Calculated properties

Q: What does DFT-r2SCAN give for C14 TiCr2 [No. 194]?
A: The N(E) within ~0.4 eV of E_F is 0.672 states/eV per atom.

Task: estimate the rev-vdW-DF2 result for tetragonal YPt2Ge2 [No. 129] (remark: doubtful: it relaxed to a cell whose proportions differ from the given one's by over 8%).
Answer: N(E) within ~0.2 eV of E_F 0.566 states/eV per atom

Q: What does DFT-PBEsol give for Mn2Ga5 [P4/mbm] (-4.5% biaxial strain in the (001) plane)?
A: The volume per atom is 13 Å^3/atom.
Measurements on unstrained Mn2Ga5 (P4/mbm) find a volume of 15.19 Å³/atom (293 K, diffraction).

Task: estimate the DFT-r2SCAN result for CoPtNi2Cu4 [I4mm].
Answer: lowest ω_opt(Γ) (< 0 if imaginary) 104.0 cm⁻¹

Task: estimate the PBEsol+DMFT result for tetragonal Zr2CrAg [No. 123].
Answer: max. long-lived d moment (PM state) 0.548 μ_B, maximum short-time (τ = 0) d-shell moment 2.005 μ_B and quasiparticle mass enhancement 1.243

Task: estimate the Stillinger-Weber (force field) result for monoclinic Cd2Zn4SSe5 [No. 8].
Answer: compression modulus 64 GPa

Q: What does DFT-PBEsol give for cubic YB6 [No. 221]?
A: The volume per atom is 10 Å^3/atom.

Q: What does DFT (LDA) give for HfTaW2Ge2 [P4mm] (on the lattice of HfTaV2Ge2)?
A: The calculated energy gap is 0.0 eV.